Simulation summary

[PBEsol+D3(BJ)] ordered CdSe0.8Te0.2 (Imm2, no. 44) (remark: doubtful: it includes the strain energy of another functional's geometry): heat of formation = -0.43 eV/atom
[PBEsol] Ga2TeS (P4/mmm), at 2 GPa: volume change = -2.786 %
[SevenNet-0+D3(BJ) (machine-learned potential)] MoSSe (P-6m2, no. 187): min. optical phonon freq. at Γ (imag. as negative) = 20.18 1/cm
[LDA] GaAl5P3As3 (P3m1), +2% biaxial strain in the (0001) plane: hole effective mass (harmonic mean over directions) = 0.267 m₀, E(ε) − E(0) = 9.204 meV atom⁻¹, average of the two in-plane principal stresses (tension taken as positive) = 3.395 GPa
[PBE+D3(BJ)] MoReS2Se2 (R3m, no. 160): cell parameter a = 3.187 angstrom, cell parameter along the c axis = 37.42 angstrom, mass per unit volume = 7.631 g/cc, average nearest-neighbour interatomic distance = 2.439 angstrom
[HSE06] TiSnS4 (Pc, no. 7), +1.2% biaxial strain in the (001) plane (remark: doubtful: the k-points may have missed a band edge, or a crossing of bands): calculated lowest direct band-gap energy E_dir = 1.031 eV
[PBE] SnPtS4, sheet: CBM depth below vacuum = 4.82 eV
[PBE] bcc W, -0.75% biaxial strain in the (110) plane: volume = 16.0 Å^3/atom [measured: unstrained W (Im-3m): volume 15.85 Å³/atom (diffraction)]